Calculated properties

Q: What does r2SCAN give for a freestanding sheet of niobium disulfide (both in-plane lattice constants changed by +1.5%)?
A: The D(E) averaged from about 0.2 eV below to about 0.2 eV above EF is 0.604 states/eV per atom.

Task: estimate the r2SCAN result for TiIn (P-6m2).
Answer: D(E) averaged from about 0.2 eV below to about 0.2 eV above EF 0.737 states/eV per atom, mean Fermi speed 3.798 10⁵ m/s, DOS spin polarization near EF -15.44 % and highest spin moment of any atom 0.933 μ_B

Q: What does BLYP give for IrCu (P-6m2)?
A: The D(E) averaged from about 0.2 eV below to about 0.2 eV above EF is 1.298 states/eV per atom and the mean Fermi speed is 2.845 10⁵ m/s.

Task: estimate the vdW-DF result for HgSnS2 (P-6m2).
Answer: D(E) averaged from about 0.2 eV below to about 0.2 eV above EF 0.143 states/eV per atom

Q: What does AM05 give for Ni7Au (Fm-3m) (lattice fixed to that of CuNi7)?
A: The D(E) averaged from about 0.2 eV below to about 0.2 eV above EF is 1.601 states/eV per atom, the DOS spin polarization near EF is -79.67 % and the highest spin moment of any atom is 0.657 μ_B.

Task: estimate the RPBE result for Nb2Se5 (I4/mmm) (at 4 GPa).
Answer: D(E) averaged from about 0.2 eV below to about 0.2 eV above EF 0.489 states/eV per atom

Q: What does PBE give for RuNiAl2 (P4/mmm) ((001)-plane biaxial strain: -3%)?
A: The D(E) averaged from about 0.2 eV below to about 0.2 eV above EF is 0.365 states/eV per atom, the mean Fermi speed is 5.293 10⁵ m/s, the energy difference ΔE with respect to the unstrained lattice is 24.18 meV/atom and the mean biaxial stress (tension positive) is -10.26 GPa.

Task: estimate the PBEsol result for rhodium.
Answer: D(E) averaged from about 0.2 eV below to about 0.2 eV above EF 1.286 states/eV per atom, mean Fermi speed 6.147 10⁵ m/s, Voigt–Reuss–Hill shear modulus 170.6 GPa, Young's modulus E in the Hill approximation 428.2 GPa, single-crystal elastic constant C11 461.4 GPa and single-crystal elastic constant C12 206.0 GPa
Experimentally, it has a shear modulus of 154.2 GPa (single crystal, Voigt average of elastic constants measured at room temperature), a Young's modulus of 372 GPa (fcc), a C11 of 413 GPa (fcc, 300 K) and a C12 of 193.5 GPa (single crystal, 300 K).